Simulation summary

Q: What does HSE06 give for a neutral N vacancy in CrTi3C3N [Cm] (32-atom cell)?
A: The density of states N(E) averaged over approximately E$_F$ ± 0.4 eV is 0.154 states/eV per atom, the degree of spin polarisation around E$_F$ is 6.67 %, the total magnetic moment per cell is 2.254 Bohr magnetons and the max. atomic spin moment m$_s$ is 2.187 Bohr magnetons.

Task: estimate the r2SCAN result for neutral V$_{Sc}$ in Sc$_6$O [P$\bar{3}$1m] (calculated in a cell of 28 atoms).
Answer: density of states N(E) averaged over approximately E$_F$ ± 0.4 eV 1.370 states/eV per atom

Q: What does HSE06 give for Mg$_{19}$Sn$_2$In$_3$ [P1] (intermediate pair)?
A: The density of states N(E) averaged over approximately E$_F$ ± 0.4 eV is 0.384 states/eV per atom.

Task: estimate the r2SCAN+SOC result for P substituting for Te in ScTeSe [Cmcm] (12.5% P).
Answer: density of states N(E) averaged over approximately E$_F$ ± 0.4 eV 0.194 states/eV per atom

Q: What does r2SCAN give for Ga substituting for Al in NiAs-type AlAs [P63/mmc] (1 in 24)?
A: The density of states N(E) averaged over approximately E$_F$ ± 0.4 eV is 0.195 states/eV per atom.

Q: What does HSEsol give for neutral Va$_{Nb}$ in VTa$_4$NbC$_6$ [P3m1] (calculated in a cell of 48 atoms)?
A: The density of states N(E) averaged over approximately E$_F$ ± 0.4 eV is 0.246 states/eV per atom.

Q: What does PBEsol give for Fe$_{Co}$ (site 1 of 4) in Co$_3$Pd$_2$ [P$\bar{6}$m2] (x_Fe = 16.7%)?
A: The density of states N(E) averaged over approximately E$_F$ ± 0.4 eV is 1.110 states/eV per atom, the degree of spin polarisation around E$_F$ is -55.61 %, the total magnetic moment per cell is 12.58 Bohr magnetons and the max. atomic spin moment m$_s$ is 2.735 Bohr magnetons.

Task: estimate the PBEsol result for PtNi$_2$Si$_3$ [R3m].
Answer: density of states N(E) averaged over approximately E$_F$ ± 0.4 eV 0.412 states/eV per atom

Task: estimate the v2-sregTM result for fcc cobalt metal.
Answer: density of states N(E) averaged over approximately E$_F$ ± 0.4 eV 0.933 states/eV per atom, degree of spin polarisation around E$_F$ -69.60 % and max. atomic spin moment m$_s$ 1.768 Bohr magnetons
When Co (cubic close-packed (fcc), nanocrystalline, Fm-3m) is measured, the ordered moment is 1.8 μB (film, 21.6 nm, for Co, 300 K, SQUID magnetometry).

Q: What does r2SCAN-L give for Bi substituting for Sc in rock-salt ScSe [Fm-3m] (1 in 16)?
A: The density of states N(E) averaged over approximately E$_F$ ± 0.4 eV is 0.697 states/eV per atom.

Q: What does r2SCAN+rVV10 give for In$_{Mg}$ (14-fold site) in Mg$_5$PdAl [P4/mmm] (1/20 substitution)?
A: The density of states N(E) averaged over approximately E$_F$ ± 0.4 eV is 0.322 states/eV per atom.

Task: estimate the rev-vdW-DF2 result for neutral V$_{Al}$ (12-fold site) in Ca$_2$Ga$_2$Al$_5$ [P4/mmm] (calculated in a cell of 36 atoms).
Answer: density of states N(E) averaged over approximately E$_F$ ± 0.4 eV 0.353 states/eV per atom

Q: What does BEEF-vdW give for a neutral Rh vacancy (site 4 of 4) in Sc2TaRh9 [P4/mmm] (48-atom cell)?
A: The density of states N(E) averaged over approximately E$_F$ ± 0.4 eV is 0.937 states/eV per atom.

Q: What does HSE06 give for a neutral I vacancy in AgCu2I4 [P-42m] (28-atom cell)?
A: The density of states N(E) averaged over approximately E$_F$ ± 0.4 eV is 0.541 states/eV per atom.

Q: What does LDA (VWN) give for Ag3RhPt5 [Fmm2]?
A: The density of states N(E) averaged over approximately E$_F$ ± 0.4 eV is 1.236 states/eV per atom.

Q: What does HSE06 give for ScZr$_5$N$_6$ [C2/m]?
A: The density of states N(E) averaged over approximately E$_F$ ± 0.4 eV is 0.254 states/eV per atom.

Task: estimate the HSE06 result for Ni2Cu7 [P-62m].
Answer: density of states N(E) averaged over approximately E$_F$ ± 0.4 eV 0.321 states/eV per atom

Task: estimate the r2SCAN result for Sb substituting for Te (5-fold site) in FeCr2Te4 [C2/m] (1 in 16).
Answer: density of states N(E) averaged over approximately E$_F$ ± 0.4 eV 0.372 states/eV per atom, degree of spin polarisation around E$_F$ -5.06 %, total magnetic moment per cell 38.81 Bohr magnetons and max. atomic spin moment m$_s$ 3.439 Bohr magnetons

Q: What does r2SCAN give for neutral V$_{Mg}$ in MgMo$_4$Ir$_5$ [P4/mmm] (calculated in a cell of 40 atoms)?
A: The density of states N(E) averaged over approximately E$_F$ ± 0.4 eV is 0.664 states/eV per atom.

Q: What does r2SCAN+SOC give for a neutral Ge-on-Se antisite in LaYGeSe [R3m] (28-atom cell)?
A: The density of states N(E) averaged over approximately E$_F$ ± 0.4 eV is 0.460 states/eV per atom.

Q: What does r2SCAN give for LaCu2Zn4 [I4/mmm]?
A: The density of states N(E) averaged over approximately E$_F$ ± 0.4 eV is 0.292 states/eV per atom.

Task: estimate the r2SCAN result for neutral V$_{Mo}$ (site 3 of 3) in WMo$_5$N$_6$ [R32] (calculated in a cell of 48 atoms).
Answer: density of states N(E) averaged over approximately E$_F$ ± 0.4 eV 0.490 states/eV per atom

Q: What does HSE06 give for Cl substituting for F (2-fold site) in CaAg5F8 [I-4] (1 in 16)?
A: The density of states N(E) averaged over approximately E$_F$ ± 0.4 eV is 0.185 states/eV per atom.

Q: What does mTASK give for neutral H$_{i}$ in Mg$_4$AlSn [P4/mmm] (calculated in a cell of 24 atoms)?
A: The density of states N(E) averaged over approximately E$_F$ ± 0.4 eV is 0.262 states/eV per atom.

Task: estimate the PBEsol result for A15 Cr$_3$Rh [Pm$\bar{3}$n].
Answer: density of states N(E) averaged over approximately E$_F$ ± 0.4 eV 1.427 states/eV per atom

Task: estimate the PBEsol result for In$_{Si}$ in Y$_2$Cu$_3$Si [Pmm2] (1/4 substitution).
Answer: density of states N(E) averaged over approximately E$_F$ ± 0.4 eV 0.598 states/eV per atom

Task: estimate the HSE06 result for a neutral Zn vacancy (6-fold site) in LaTi2Zn9 [C2/m] (36-atom cell).
Answer: density of states N(E) averaged over approximately E$_F$ ± 0.4 eV 0.316 states/eV per atom, degree of spin polarisation around E$_F$ -5.87 %, total magnetic moment per cell 10.55 Bohr magnetons and max. atomic spin moment m$_s$ 1.318 Bohr magnetons

Q: What does BEEF-vdW give for Zn$_{Al}$ in Zr$_5$AlC$_2$ [P$\bar{6}$m2] (1/4 substitution)?
A: The density of states N(E) averaged over approximately E$_F$ ± 0.4 eV is 0.640 states/eV per atom.

Q: What does r2SCAN give for neutral As$_{N}$ (site 2 of 3) in Ga$_2$NAs [Pm] (calculated in a cell of 24 atoms)?
A: The density of states N(E) averaged over approximately E$_F$ ± 0.4 eV is 0.068 states/eV per atom.

Q: What does optB88-vdW give for neutral Va$_{V}$ in VW$_2$CN$_2$ [P$\bar{6}$m2] (calculated in a cell of 24 atoms)?
A: The density of states N(E) averaged over approximately E$_F$ ± 0.4 eV is 0.341 states/eV per atom.

Q: What does HSE06 give for Al substituting for In (next to 3 Co and 3 Cu) in CoCuIn3 [P3m1] (1 in 18)?
A: The density of states N(E) averaged over approximately E$_F$ ± 0.4 eV is 0.302 states/eV per atom.

Q: What does LDA give for titanium monosulphide [P6$_3$/mmc]?
A: The density of states N(E) averaged over approximately E$_F$ ± 0.4 eV is 0.631 states/eV per atom.